Computed values

r2SCAN+D3(BJ) run on CdHgO2 [Pmmn] finished: formation energy = -0.8 eV per atom
LDA run on AgNi3Fe2 [#123] finished: total magnetic moment per atom = 1.1 μB per atom
PET-OMAD-S (machine-learned potential) run on WHfSi [#62] (remark: without LO-TO splitting) finished: highest-frequency Γ mode without LO–TO splitting = 413 cm⁻¹
r2SCAN+D3(BJ) run on bismuth sulfoiodide [#12] finished: volume = 32 Å³ per atom; vs measured: BiSI (Pnma): volume = 29.62 Å³/atom (diffraction)
r2SCAN run on InZrHfMg [#10] finished: theoretical density = 7.886 g/cm3, average distance from Zr to its 12 nearest neighbors = 3.122 angstrom, average distance from Hf to its 12 nearest neighbors = 3.122 angstrom
HSE12 run on ZnMg6O7 [#71] finished: calculated energy band gap = 5.9 eV
r2SCAN run on Zr3Sn [#139] finished: density of states N(E) averaged over approximately EF ± 0.2 eV = 0.887 states/eV per atom, Fermi velocity averaged over the Fermi surface = 3.519 10⁵ m/s, direction-averaged Drude plasma frequency = 3.849 eV, Drude ħω_p (ab-plane component) = 4.136 eV, c-axis Drude plasma frequency = 3.197 eV, ρ × λ (directional average) = 14.19 10⁻¹⁶ Ω m²
MS0 run on AgLaMg2 [#216] finished: volume = 24 Å³ per atom
r2SCAN+SOC run on SnSiGe2 [P3m1] finished: density of states N(E) averaged over approximately EF ± 0.2 eV = 0.046 states/eV per atom
PBEsol run on Al3MgBa [#119], +1% [100] uniaxial strain finished: frequency of the lowest Γ-point optical mode (negative values denote imaginary frequencies) = 106.1 cm⁻¹
HISS run on ScMgS2 [#166] (remark: without LO-TO splitting) finished: highest-frequency Γ mode without LO–TO splitting = 322 cm⁻¹
AM05 run on Zr3HfO [#221] finished: density of states N(E) averaged over approximately EF ± 0.2 eV = 0.771 states/eV per atom
PBEsol run on GaAuLa4 [#123] finished: density of states N(E) averaged over approximately EF ± 0.2 eV = 1.047 states/eV per atom, direction-averaged Drude plasma frequency = 3.799 eV, Drude ħω_p (ab-plane component) = 4.035 eV, c-axis Drude plasma frequency = 3.275 eV, ρ × λ (directional average) = 13.29 10⁻¹⁶ Ω m², (ρλ)_ab = 11.70 10⁻¹⁶ Ω m²
LDA run on AlSc2YN4 [#166], pressurized to 3 GPa finished: calculated energy band gap = 0.0 eV
PBEsol run on IrKO2 [#194] finished: isotropically averaged refractive index n(λ → ∞) = 2.506
mTASK run on AlGa2P3 [#156], +2% equibiaxial strain in (0001), other strain components zero finished: calculated energy band gap = 2.6 eV